Calculated properties

Cu2GeS3 (Cm, No. 8), atomic ordering with Cm symmetry / PBEsol / cell volume per atom 18.2 Å³ per atom
C9H8INO2S (P-1) / PET-MAD-S 1.6+D3(BJ) (machine-learned potential) / cell volume per atom 12.1 Å³ per atom; vs experiment: volume 12.69 Å³/atom (298 K, diffraction)